First-principles data

| formula | space group | system | method | calculated energy band gap [eV] | experiment |
|---|---|---|---|---|---|
| Cd2BiSbO6 | #148 | - | DFT-HSE06 | 3.3 | - |
| CsKPH | P3m1 | - | DFT-HSE06 | 1.7 | - |
| La2Y2O4TeSe | #38 | (001) in-plane biaxial strain of +1% | DFT-HSE06 | 2.8 | - |
| zirconium disulphide (ZrS2) | #166 | (0001) in-plane biaxial strain of -0.5% | GW (G0W0 from r2SCAN) | 1.9 | unstrained ZrS2 (1T octahedral layered, P-3m1): band gap 1.68 eV |
| Hf2NiS4 | #8 | - | AM05+U | 0.2 | - |
| BaHCl2 | #10 | - | DD-r2SCANH | 8.6 | - |
| Sr2TaNbF14 | #6 | (001) in-plane biaxial strain of -0.75% | r2SCANh | 6.5 | - |
| SnSi2Ge | #8 | - | DFT-PBEsol | 0.0 | - |
| POFCl2 | #14 | under an applied pressure of 8 GPa | GW (G0W0 from HSE06) | 9.2 | - |
| MoVC | #122 | - | DFT-HSE06 | 0.0 | MoVC (hexagonal): band gap 0 eV (a metal, no gap) |
| MgHg3SSe2Te | #8 | +2.4% biaxial strain in (100), no Poisson relaxation | DFT-HSE06 | 0.6 | - |
| HfMo3C4 | #65 | fixed HfTa3C4 cell | r2SCAN+D3(BJ) | 0.0 | - |
| MgSbS2Br | C2/m | - | RS-DDH | 2.8 | - |
| Lu2AsO2 | #139 | - | DFT-PBEsol | 0.0 | - |
| ScAlN2 | #156 | - | DFT-HSE06 | 4.3 | - |
| zinc silicon nitride (ZnSiN2) | #160 | - | HSE06+D3(BJ) | 2.1 | - |
| In2Al2PAs3 | #156 | (10-10) in-plane biaxial strain of +2.4% | DFT (LDA) | 0.1 | - |
| KAu2PSe4 | #23 | under an applied pressure of 3 GPa | evGW0@r2SCAN | 1.5 | - |
| TiPdGe | #216 | (110) in-plane biaxial strain of +0.75% | DFT (LDA) | 0.7 | - |
| gallium(III) antimonide (GaSb) | - | - | DFT-r2SCAN | 0.4 | band gap 0.81 eV (zincblende, 4 K) |
| NaSrP | #216 | - | DD-PBE0 | 2.5 | - |
| A15 Ta3Sn | - | uniaxial ε_[111] = -1.5%, ε⊥ = 0 | DFT-HSE06 | 0.0 | unstrained Ta3Sn (A15, Pm-3n): band gap 0 eV (a metal, no gap) |
| strontium monotelluride (SrTe) | #194 | under an applied pressure of 1.5 GPa | TASK | 3.2 | SrTe (Fm-3m) at ambient pressure: smallest direct gap 3.6 eV (optical spectroscopy) |
| PbSi5C6 | P31m | - | GW (G0W0 from r2SCAN) | 2.8 | - |
| Ge2S3Te | #6 | - | rVV10 | 0.0 | - |
| Sr2MnPbTe4 | P2/m | - | DFT-HSE06 | 2.1 | - |
| Ir2ZnAl | #139 | - | HISS | 0.0 | - |
| Mg3Cu2In | #123 | +1.5% biaxial strain in (001), no Poisson relaxation | DFT-HSE06 | 0.0 | - |
| TiNbTa4 | #216 | fixed TiNbCr4 cell | DFT-PBEsol | 0.0 | - |
| SrYPt2Ga2 | #164 | - | r2SCAN+SOC | 0.0 | - |
| In7Zn2 | #162 | fixed In7Pb2 cell | MS-PBEl | 0.0 | - |
| Ta4CuIrAl4 | #38 | - | HSE12 | 0.0 | - |